evGW0@r²SCAN gives BiSbSe2Te (space group P3m1) a computed minimum direct band gap of 0.896 eV. Experiment gives BiSbSe2Te (tetradymite solid solution, R-3m) a band gap of 0.3 eV (77 K, scanning tunneling spectroscopy).

MACE-MPA-0 (machine-learned potential) gives Ti2MnPt2CuIn2 (space group P-4m2) (in the unit cell of Ti2MnPt2CuAl2) a Hill shear modulus of 46.71 GPa, a Young's modulus (Voigt–Reuss–Hill average) of 132.4 GPa, an elastic tensor component C11 of 392.5 GPa, an elastic tensor component C12 of 138.3 GPa, an elastic tensor component C13 of 262.5 GPa and an elastic tensor component C33 of 279.7 GPa.

r²SCAN+D4 predicts that C4H6N4O3S2 (space group P-1) (biaxially strained by -1.5% in the (100) plane, cell otherwise fixed) (remark: doubtful) has a conduction-band effective mass of 3.08 m₀.

r2SCAN gives AsSe (space group F-43m) (external pressure of 4.5 GPa) (remark: doubtful: it includes the strain energy of another functional's geometry) an enthalpy difference with respect to the Cmc21 structure of 513.4 meV/atom.

WC predicts that BaTeH6 (space group C2) has a lowest optical-branch frequency at the BZ center (negative for an imaginary mode) of 67.91 cm^-1.

r²SCAN+D3(BJ) gives W2HfS5Te (space group P3m1) a V/N of 20 Å^3/atom.

r²SCAN+D3(BJ) gives ThSi2-type YSi2 ((001) biaxial strain, ε = +2.4%) a density of states within about 0.2 eV of the Fermi energy of 0.443 states/eV per atom, a strain energy of 3.769 meV/atom and an average in-plane normal stress (+ tensile, − compressive) of 0.437 GPa.

SOGGA predicts that BaCdPt (space group P4/nmm) has a V/N of 26 Å^3/atom.

HSE06 predicts that ZrTi2S (space group Cmcm) has a lowest optical-branch frequency at the BZ center (negative for an imaginary mode) of 126.4 cm^-1.

vdW-DF2 gives Pt5PdGe3 (space group Amm2) (remark: doubtful: it includes the strain energy of another functional's geometry) a heat of formation of -0.1 eV/atom.

HSE06 predicts that beta-Li3TaO4 (space group C2/c) (-1% uniaxial strain parallel to [100]) has a unit-cell parameter a of 8.409 angstrom, a lattice constant b of 8.533 angstrom, a unit-cell parameter c of 9.282 angstrom, a ρ of 5.939 g/cm3, a mean NN distance of 1.974 angstrom and a shortest Li–X distance (X in the first shell) of 2.030 angstrom. Experimentally, Li3TaO4 (C2/c) has a = 8.508, b = 8.516, c = 9.338 Å (diffraction, on the paper's own axes).

LDA gives Fe2InTaO6 (space group R3) a computed bandgap of 0.0 eV.